First-principles data

Within GGA-PBEsol, C₈H₃₂B₆CrO₂ (space group P2₁/c, no. 14) (remark: not the ground state; doubtful: the run may have ended in a false, metastable or unconverged electronic or spin state) is found to have a magnetic moment per atom of 0.04 μB per atom.

Ti3Te4 (space group R-3) was studied in r²SCAN (remark: without LO-TO splitting), where its highest-frequency Γ mode without LO–TO splitting equals 287 cm⁻¹.

Within r²SCAN, V₂Co (space group I4/mcm, no. 140) (keeping the Nb₂Co lattice) is found to have an average nearest-neighbor distance of 2.564 angstrom and a V-site bond length averaged over the 15 nearest neighbours of 2.974 angstrom.

Within GGA-PBEsol, WCu4 (space group I4/m) is found to have a bulk modulus B of 201 GPa.

In the lab, unstrained Pb3O4 (P42/mbc) shows a volume of 18.20 Å³/atom (293 K, diffraction). Within SevenNet-0 (machine-learned potential), Pb₃O₄ (space group P4₂/mbc, no. 135) (under biaxial strain of +1% in the (100) plane) is found to have a cell volume per atom of 19.8 Å³/atom.

In experiments on Se (P3121) at ambient pressure, the band gap is 1.8 eV (0 K). Within HSE06+D3(BJ), Se (space group C2/m, no. 12) (P = 8 GPa) is found to have a computed bandgap energy of 0.00 eV.

Within r²SCAN, Ta₆IrRh (space group Pm3̄, no. 200) is found to have a DOS within ~0.2 eV of EF of 0.368 states/eV per atom.

InSc₂Al₄N₇ (space group R3m, no. 160) (under biaxial strain of -2% in the (0001) plane) was studied in PET-MAD-S 1.6 (machine-learned potential), where its elastic strain energy equals 11.94 meV atom⁻¹ and its avg. in-plane stress (+ = tension) equals -8.031 GPa.

BaZnCdGa₂ (space group Imm2, no. 44) was studied in r²SCAN, where its density ρ equals 6.412 g cm⁻³, its average nearest-neighbor distance equals 2.835 angstrom, its lattice parameter a equals 4.528 angstrom, its cell parameter along the b axis equals 4.607 angstrom, its unit-cell parameter c equals 11.29 angstrom and its Cd-site bond length averaged over the 4 nearest neighbours equals 2.739 angstrom.

Within LDA+SOC, Sc3Hf2TaIr6 (space group Cmmm) is found to have a DOS within ~0.4 eV of EF of 0.620 states/eV per atom.

Within HSE, Zr₅AlC₂ (space group P6̄m2, no. 187) (remark: doubtful: it includes the strain energy of another functional's geometry) is found to have a ΔEf of -0.67 eV per atom.

Within PBEsol+DMFT, Y₂PdMn₃Sn₄ (space group P4̄m2, no. 115) is found to have a long-time d-shell moment in the paramagnet (maximum over sites) of 3.618 μ_B and a max. d-shell μ_inst of 3.737 μ_B.

ordered GaTe₀.₅Se₀.₅ (space group P3m1, no. 156) was studied in PET-OMat-S+D3(BJ) (machine-learned potential), where its bulk modulus B equals 28 GPa.

Within PET-MAD-S 1.6 (machine-learned potential), Ag₂CuAsSe₄ (space group Aem2, no. 39) is found to have a ΔEf of -0.09 eV per atom.

MgIrRuMnC (space group Pmmm) was studied in r²SCAN (remark: not the ground state), where its polycrystalline longitudinal sound velocity equals 5.690 km s⁻¹, its speed of sound (shear waves, polycrystal) equals 3.064 km s⁻¹ and its ΘD (elastic) equals 431.2 K.

Experiment gives MnAl (τ, P4/mmm) an ordered moment of 1.94 μB (for Mn). MnAl (space group P4/mmm) was studied in r²SCAN, where its DOS within ~0.2 eV of EF equals 0.510 states/eV per atom, its Fermi velocity averaged over the Fermi surface equals 5.298 10⁵ m/s, its spin polarisation near the Fermi level equals -45.37 % and its largest atomic spin magnetic moment equals 2.719 μ_B.